SnBa2O4 in #62
functional: DFT (PBEsol)
min. optical phonon freq. at Γ (imag. as negative): -72.94 cm⁻¹

GeBiSb3Se7 in P3m1
functional: rVV10
remark: without LO-TO splitting
maximum zone-center phonon frequency (no LO-TO splitting): 191 cm⁻¹

WSTe in #164, biaxially strained by -2.25% in the (0001) plane
functional: GW (G₀W₀@PBE)
theoretical minimum direct band gap: 1.831 eV

Nb3Ta2N5 in #12, under 16 GPa
functional: DFT (PBEsol)
near-Fermi-level density of states (DOS, window half-width ≈ 0.2 eV): 0.359 states/eV per atom

Ba2ZrSnS6 in P4/mmm
functional: DFT (PBEsol)
near-Fermi-level density of states (DOS, window half-width ≈ 0.2 eV): 0.235 states/eV per atom

NiMo3B3 in #63
functional: DFT (PBE)
magnetization M: 0.00 μB per atom

GaAgK2F6 in #225, constrained to the K2AgInF6 lattice
functional: PET-OMat-S+D3(BJ) (machine-learned potential)
modulus of rigidity (Hill average): 5.34 GPa
isotropic Young's modulus in the Voigt–Reuss–Hill (VRH) scheme: 15.01 GPa
elastic tensor component C11: 36.72 GPa
elastic tensor component C12: 20.88 GPa
elastic tensor component C44: 4.09 GPa
isotropic Poisson ratio (VRH): 0.404

rutile TiO2 in #136, under biaxial strain of +1% in the (001) plane, other dimensions fixed
functional: DFT (PBEsol)
theoretical minimum direct band gap: 1.868 eV
observed: unstrained TiO2 (rutile, P42/mnm): smallest direct gap 3.2 eV

Hg5Se2Te3 in #119
functional: r2SCAN meta-GGA
min. optical phonon freq. at Γ (imag. as negative): 12.88 cm⁻¹

rock salt InN, relaxed from Cmcm
functional: GFN1-xTB (tight binding)
total energy per atom referenced to the zinc-blende (B3) structure: 135.3 meV per atom

SrGeCO in #156
functional: DFT (PBE)
near-Fermi-level density of states (DOS, window half-width ≈ 0.2 eV): 0.941 states/eV per atom
average Fermi velocity: 2.010 10⁵ m/s

PbGe in P63/mmc, at 4.5 GPa
functional: r2SCAN meta-GGA
density of states at the Fermi energy: 0.518 states/eV per atom

Al4YN5 in #166
functional: DFT (PBE)
cell volume per atom: 9.8 Å³ per atom

Ge2SeTe in #8, strained +2.4% in shear between [100] and [010]
functional: r2SCAN meta-GGA
remark: doubtful: a label or description may not fit the structure that was computed
energy difference ΔE with respect to the unstrained lattice: 0.752 meV per atom
shear stress τ: 0.337 GPa

BiAu5 in #155
functional: DFT-LDA
near-Fermi-level density of states (DOS, window half-width ≈ 0.2 eV): 0.256 states/eV per atom

coesite (SiO2), under biaxial strain of -4.5% in the (001) plane, other dimensions fixed
functional: HSE06@PBE
theoretical minimum direct band gap: 8.383 eV
observed: unstrained SiO2 (P42/mnm): optical gap 8.75 eV (single crystal, 290 K, optical absorption threshold)

Hf3ZrSi4 in #6
functional: DFT-LDA
near-Fermi-level density of states (DOS, window half-width ≈ 0.2 eV): 0.235 states/eV per atom

Al3P2As in #156, constrained to the Ga3P2As lattice
functional: r²SCAN0
theoretical minimum direct band gap: 4.210 eV

zinc blende BP in #216
functional: r2SCAN meta-GGA
hole effective mass (harmonic mean over directions): 0.263 mₑ

Ni5PtMn2 in #65, +2% uniaxial strain parallel to [100]
functional: DFT (PBEsol)
cell volume per atom: 11.5 Å³ per atom

MoW2S5Se in #8, +2% uniaxial strain parallel to [010]
functional: PBE+D3(BJ)
hole effective mass (harmonic mean over directions): 0.646 mₑ
energy difference ΔE with respect to the unstrained lattice: 4.510 meV per atom
axial stress under uniaxial loading (tensile positive): 4.075 GPa

cubic SrZrO3 in Pm-3m
functional: DFT (PBEsol)
min. optical phonon freq. at Γ (imag. as negative): -79.12 cm⁻¹

1T-HfSe2 in #164
functional: HSE06 hybrid DFT
theoretical minimum direct band gap: 2.130 eV
observed: smallest direct gap 2.02 eV (1T, reflectivity)

Al2TiBi3O9 in #123
functional: vdW-DF-C09
cell volume per atom: 11.3 Å³ per atom

Zr2Li4SiGeO10 in #115
functional: DFT (PBE)
average electron effective mass: 1.07 mₑ

Hf2FeKO6 in #47
functional: DFT (PBE)
remark: doubtful: it includes the strain energy of another functional's geometry
formation energy per atom: -2.58 eV/atom

SnGe2SiO8 in #47
functional: rigid-ion Morse (force field)
cell volume per atom: 9.8 Å³ per atom

SiGe15 in #156
functional: PET-OMat-S (machine-learned potential)
cell volume per atom: 23.7 Å³ per atom

GaInO3 in #8, biaxially strained by -0.8% in the (010) plane
functional: DFT (PBEsol)
largest In–ligand distance in the first coordination shell: 2.200 Å
strain perpendicular to the (010) plane: 0.529 %

NiMg3Si2O8 in #26
functional: r2SCAN meta-GGA
magnetization M: 0.14 μB per atom

AgCu6In5 in P3m1, at 8 GPa
functional: r2SCAN meta-GGA
volume change: -8.363 %

Cd3SeTe2 in Imm2
functional: r2SCAN meta-GGA
cell volume per atom: 33.0 Å³ per atom